Calculated properties

When rutile zinc fluoride (P4₂/mnm) is calculated with DFT (PBEsol) (remark: the highest of several in any direction), the longitudinal-optical (LO) phonon frequency at the Brillouin zone center is 489 cm^-1.
We ran optB88-vdW on Ca₂CuO₃ (dicalcium cuprate) (Immm) and found that its C33 is 264 GPa, its C44 is 104 GPa and its C66 is 38.8 GPa.
When BBe₂HO₄ (Pbca) is calculated with r2SCAN meta-GGA, the low-frequency dielectric constant is 5.
We ran r²SCAN+D3 on double perovskite barium magnesium tungstate (Fm3̄m) and found that its formation energy is -3.1 eV atom⁻¹.
We ran DFT-LDA on SrBi2Nb2O9 (Cmc21) (remark: the highest polar mode's) and found that its zone-center TO phonon frequency is 890 cm^-1.
When C14 ScFe2 (P63/mmc) is calculated with PBE+D3, the formation energy is -0.3 eV atom⁻¹.
We ran optB88-vdW on YbVO4 (I41/amd) and found that its spin contribution to the Yb magnetic moment is 0.83 μB.
We ran B3LYP on InCl₃ (indium(III) chloride) (C2/m) (remark: it relaxed far from the starting structure) and found that its calculated minimum direct energy gap is 5.28 eV.
Experimentally, Ba2YCu4O8 (Cmmm) has a volume of 13.49 Å³/atom (295 K, diffraction). We ran revPBE on Y-124 (Y124) and found that its atomic volume is 14 Å³/atom.
When LiH (Fm-3m) is measured, the shear modulus is 35.6 GPa (powder, ultrasonic pulse-echo), the Young's modulus is 78.1 GPa (polycrystal, 298 K, 6Li isotope, ultrasound), the Poisson's ratio is 0.089 (powder, ultrasonic pulse-echo), the C11 is 67.5 GPa (NaCl type, single crystal, 298 K, 7Li isotope, ultrasonic) and the C12 is 14.93 GPa (single crystal, 298 K, 7Li isotope, adiabatic). We ran rVV10 on LiH (lithium hydride) (Fm3̄m) and found that its aggregate shear modulus is 42.3 GPa, its E_iso is 91.6 GPa, its ν (polycrystalline) is 0.0822, its C11 is 79.5 GPa, its C12 is 15.0 GPa and its C13 is 15.0 GPa.
In experiments on Cs4PbBr6 (R-3c), the optical gap is 3.6 eV (powder, 295 K, diffuse reflectance). We ran optB86b-vdW on zero-dimensional perovskite tetracesium lead hexabromide and found that its calculated minimum direct energy gap is 3.81 eV.
As measured, SrS (Fm-3m) has a refractive index of 2.107 (B1, at 589 nm). We ran r2SCAN meta-GGA on rock-salt SrS (Fm-3m) (on the r2SCAN+D4 structure) (remark: of the electrons alone, at long wavelengths) and found that its refr. index is 2.07 and its optical birefringence is 0.000.